Computed values

Formula & Symmetry & System & Functional & Theoretical E$_{gap}$ [eV] & experiment \\
\hline
titanium nitride fluoride & Pmmn & - & an optimally tuned hybrid & 1.51 & - \\
Li2PtSn & P42/mmc & - & r2SCAN & 0.00 & - \\
cubic antiperovskite Sr$_{3}$AsN & - & - & HSE06 & 1.22 & - \\
aeschynite-type calcium metatantalate & - & start: r²SCAN & GW (G₀W₀@r2SCAN) & 5.56 & CaTa2O6 (phase not stated): band gap = 4.0 eV \\
RbAu$_{3}$S$_{2}$ & P$\bar{3}$m1 & - & evGW0 & 2.77 & - \\
CsNb$_{2}$Te$_{4}$ & Pmm2 & - & vdW-DF3-opt2 & 0.00 & - \\
LiSi$_{7}$S & P$\bar{3}$m1 & - & r2SCAN+rVV10 & 0.82 & - \\
Li$_{3}$La$_{3}$W$_{2}$O$_{12}$ & P1 & - & DD-r2SCANH with spin-orbit coupling & 5.49 & - \\
CsRuIrAs$_{2}$ & I$\bar{4}$m2 & - & r2SCAN & 0.00 & - \\
arsenolite (arsenic trioxide) & - & - & DD-r2SCANH with spin-orbit coupling & 7.06 & band gap = 4.0 eV (senarmontite type) \\
cesium triborate & P4$_{1}$2$_{1}$2 & - & DD-r2SCANH with spin-orbit coupling & 8.65 & CsB3O5 (P212121): optical gap = 7.42 eV (absorption edge) \\
Lu$_{3}$SbO$_{6}$ & R3 & - & HSE06 & 3.91 & - \\
CaPtP$_{2}$ & Cmcm & - & r2SCAN+rVV10 & 0.00 & - \\
LiNbRhGa & F-43m & start: r²SCAN & GW (G₀W₀@r2SCAN) & 0.69 & - \\
Li2TeS3 & P21/c & - & HSE06 & 1.89 & optical gap = 1.95 eV (at an unstated temperature, from the optical absorption spectrum) \\
BaHf(AsO4)2 & C2/m & - & r2SCAN & 4.90 & - \\
Na$_{2}$CdSnO$_{4}$ & P2/m & - & DD-RSH-CAM with spin-orbit coupling & 4.39 & - \\
LiPaO$_{3}$ & R3c & - & HSE06 & 5.24 & - \\
cesium silver antimony iodide & I4/m & - & r2SCAN+rVV10 & 0.78 & - \\
Si2O3 & R-3c & - & DD-RSH-CAM & 7.91 & - \\
LiCuNb2O6 & R3 & - & HSE06 & 2.38 & - \\
TlSbSe$_{2}$ & R3m & - & HSE06 & 0.36 & TlSbSe2 (monoclinic, P21): band gap = 0.82 eV (single crystal) \\
LuSBr & Pmmn & - & HSE06+D3 & 3.75 & - \\
NaHg$_{2}$InO$_{4}$ & C2/m & - & HSE06 & 2.77 & - \\